In6AlGaS8 [Amm2] was studied in DFT (r2SCAN), where its hole mass (harmonic mean over directions) equals 0.572 m_e.

Within DFT-PBEsol, Pd2SrAs2 [#139] (biaxially strained by +1% in the (001) plane) is found to have a volume of 20 Å³/atom.

Within DFT (LDA), Heusler InAu2La is found to have a density of states within about 0.2 eV of the Fermi level of 0.496 states/eV per atom and a mean Fermi velocity of 7.422 10⁵ m/s.

Within DFT-PBE, Ti3NbO8 [#71] (biaxially strained by -1% in the (001) plane) (remark: doubtful: the average over energy may be far from the value at the Fermi level itself, and can even change the other way) is found to have a density of states within about 0.4 eV of the Fermi level of 0.346 states/eV per atom.

CuPd3 [#65] (biaxially strained by -0.8% in the (001) plane) was studied in PW91, where its theoretical band gap equals 0.0 eV.

Within r²SCAN+D4, Zn2SSe [#160] is found to have a hole mass (harmonic mean over directions) of 0.365 m_e.

A15 AlNb3 [#223] (biaxially strained by +1% in the (110) plane) was studied in DFT (r2SCAN), where its density of states within about 0.2 eV of the Fermi level equals 1.303 states/eV per atom and its mean in-plane stress, positive in tension equals 0.858 GPa.

Within HSE06@PBE, HfZrS4 [P4/nbm] is found to have a theoretical band gap of 1.8 eV.

SmHfSi [I4/mmm] (at 2 GPa) was studied in DFT-PBE, where its density of states within about 0.2 eV of the Fermi level equals 3.001 states/eV per atom, its spin polarisation near the Fermi level equals 76.56 % and its largest spin moment on one atom equals 5.676 μB.

Zr2Cu [#12] was studied in DFT-PBEsol, where its density of states within about 0.2 eV of the Fermi level equals 0.996 states/eV per atom.

Within DFT-PBE, Ni12Y2As7 [#174] is found to have a volume of 14 Å³/atom.

MgBaF2Br2 [#8] (at the lattice parameters of BaMgF2Cl2) was studied in DFT (r2SCAN), where its mean distance to the nearest neighbour equals 2.270 Å and its mean distance from the Br site to its first shell of neighbours equals 2.557 Å.

Ga3Al3As5Sb [P3m1] (+3% biaxial strain in the (10-10) plane) was studied in GFN1-xTB (tight binding), where its volume equals 24 Å³/atom.

SiGe [#11] (biaxially strained by -2.4% in the (001) plane) was studied in DFT-PBE, where its lowest optical phonon at the zone centre (negative if imaginary) equals 74.74 cm⁻¹.

AlInP2 [#115] (+2% strain applied along the [001] axis) was studied in GFN1-xTB (tight binding), where its volume equals 24 Å³/atom.

Within MACE-MPA-0 (machine-learned potential), In4Au [#68] (biaxially strained by -1.5% in the (001) plane) is found to have an energy relative to the unstrained cell of 1.645 meV/atom and a mean in-plane stress, positive in tension of -0.687 GPa.

Within DFT-PBE, hexagonal NiMnGe (+1.5% strain applied along the [1-100] axis) is found to have a volume of 13 Å³/atom.

Within DFT-PBE, LaAs [#194] (initialized in the wurtzite phase) is found to have a shear modulus (Hill average) of 11.97 GPa, a Young's modulus (Hill average) of 33.26 GPa and an energy relative to the rocksalt structure of 228.6 meV/atom.

Within revPBE, LaYCr2O6 [R3] (+2% uniaxial strain along [0001]) is found to have a largest spin moment on one atom of 2.547 μB.

NiCo2 [#8] was studied in vdW-DF-cx, where its magnetic moment equals 1.3 μB/atom.

Cr5W2N7 [#187] was studied in PET-OMat-S (machine-learned potential), where its bulk modulus equals 269 GPa.

In experiments on CrN (Fm-3m), the volume is 8.92 Å³/atom (diffraction). CrN [#139] was studied in DFT-PBEsol, where its volume equals 8 Å³/atom.

Within DFT-PBE, ZrHfN2 [#123] is found to have a lowest optical phonon at the zone centre (negative if imaginary) of 167.7 cm⁻¹.

A nanosheet of ZrSeTe was studied in optB88-vdW (remark: doubtful), where its work function equals 4.5 eV.